MgScZn₄ (Pmmm) / r2SCAN / density of states within about 0.2 eV of the Fermi level: 0.376 states/eV per atom / shear modulus (Hill average): 46.61 GPa / Young's modulus (Hill average): 115.9 GPa / Poisson's ratio (Hill average): 0.243 / longitudinal speed of sound in a polycrystal: 5.022 km/s / transverse speed of sound in a polycrystal: 2.925 km/s
Cd₃ZnO₄ (P4̄3m), +1% (110) biaxial strain / HISS / computed band gap: 2.0 eV; vs expt.: unstrained Cd3ZnO4 (alloy, Fm-3m): optical gap 2.8 eV
TiSe₃ (P2₁/m), [010], [100] shear strain component = +3.6% / LDA (remark: without LO-TO splitting) / highest zone-center phonon frequency: 320 cm-1
Ga4Sn2TeS (I-4) / PBEsol / volume: 27 Å³/atom
TiAl (Fd-3m) / PBEsol (remark: doubtful: two programs disagree under PBEsol) / largest spin moment on one atom: 0.973 μB
CoGaAl₂ (Cmcm) / SevenNet-l3i5 (machine-learned potential) / shear modulus (Hill average): 28.89 GPa / Young's modulus (Hill average): 78.90 GPa / Poisson's ratio (Hill average): 0.365 / longitudinal speed of sound in a polycrystal: 5.085 km/s / transverse speed of sound in a polycrystal: 2.341 km/s / elastic Debye temperature: 322.9 K
Gadox (Gd₂O₂S) / PBEsol / largest spin moment on one atom: 6.853 μB; vs expt.: ordered moment 6.78 μB (powder, for Gd, 1.8 K, magnetisation plateau above 12 T)
MgTlAsCl₆ (P312) / HSE06 / computed smallest direct gap: 4.185 eV
half-Heusler NbIrGe / PBEsol (remark: without LO-TO splitting) / highest zone-center phonon frequency: 223 cm-1
Lu2NbVO8 (I-4) / optB88-vdW (remark: doubtful: it includes the strain energy of another functional's geometry) / formation energy: -3.4 eV/atom
double perovskite Sr₂AlTaO₆ / LDA / formation energy: -3.5 eV/atom
Cd₂AlNO₂ (Cmc2₁) / SevenNet-l3i5 (machine-learned potential) (remark: without LO-TO splitting) / highest zone-center phonon frequency: 741 cm-1
Nb7Pt (P4/mmm) / HSE06 (remark: without LO-TO splitting) / highest zone-center phonon frequency: 250 cm-1
wurtzite BeTe, +1.2% (0001) biaxial strain / PBEsol+D3 / computed band gap: 2.7 eV; vs expt.: unstrained BeTe (zinc blende, F-43m): band gap 2.8 eV (300 K, indirect, optical reflection)
La2AlTe (P4/mmm), on the lattice of La2GaTe / HSE06 / computed band gap: 0.0 eV
SnSiC (P3̄m1) / rVV10 / density of states within about 0.2 eV of the Fermi level: 0.109 states/eV per atom
Cd₃Zn₂SeTe₄ (I4̄m2) / PBEsol (remark: without LO-TO splitting) / highest zone-center phonon frequency: 191 cm-1
AgIn₃As₂Se₂ (P4̄m2) / HSE06 / computed smallest direct gap: 0.476 eV / hole mass (harmonic mean over directions): 0.122 m_e
Ba₂Cu₂STeSe (Cm), +2% (001) biaxial strain, out-of-plane dimension fixed / TASK / computed smallest direct gap: 1.891 eV
Ni₄TeS₃ (Pm), +0.75% uniaxial deformation along [100] / rVV10 (remark: without LO-TO splitting) / highest zone-center phonon frequency: 334 cm-1
K₂TlInCl₈ (I4̄), at 3 GPa / DD-r²SCANH / computed band gap: 5.7 eV
Pt₂Cu₃Ni₃ (Fmmm) / r2SCAN / volume: 12 Å³/atom
Y₂In (P6₃/mmc), +1.2% uniaxial deformation along [11̄00] / r2SCAN / lowest optical phonon at the zone centre (negative if imaginary): 68.06 cm⁻¹
TmZn₂ (Imma) / SevenNet-0 (machine-learned potential) / volume: 20 Å³/atom; vs expt.: volume 19.50 Å³/atom (diffraction)
MgHgIn₂F₁₀ (P1̄) / PBEsol / shear modulus (Hill average): 17.30 GPa / Young's modulus (Hill average): 44.32 GPa / Poisson's ratio (Hill average): 0.281 / longitudinal speed of sound in a polycrystal: 3.285 km/s / transverse speed of sound in a polycrystal: 1.813 km/s
V₅Mo (P4/mmm) / PBEsol / lowest optical phonon at the zone centre (negative if imaginary): 25.74 cm⁻¹
HfTaCu (I4mm) / HSE06 / density of states within about 0.2 eV of the Fermi level: 0.741 states/eV per atom / mean Fermi velocity: 4.290 10⁵ m/s
scheelite-type CaMoO₄, +3% (110) biaxial strain, out-of-plane dimension fixed / DD-RSH-CAM / computed band gap: 6.6 eV; vs expt.: unstrained CaMoO4 (tetragonal scheelite, I41/a): band gap 4.5 eV (single crystal, optical absorption)
InAl₃As₂Sb₂ (R3m), +3% (0001) biaxial strain / PBEsol / lowest optical phonon at the zone centre (negative if imaginary): 39.39 cm⁻¹
Mg₂Hg₂S₃Se (R3m) / PBEsol / volume: 25 Å³/atom
Ti₄TaRh₃ (P4/mmm), lattice fixed to that of Ti₄TaCu₃ / r2SCAN / density of states within about 0.2 eV of the Fermi level: 0.964 states/eV per atom
Ti₃Se₃S₂Te (P1) / MVS / density of states within about 0.2 eV of the Fermi level: 0.181 states/eV per atom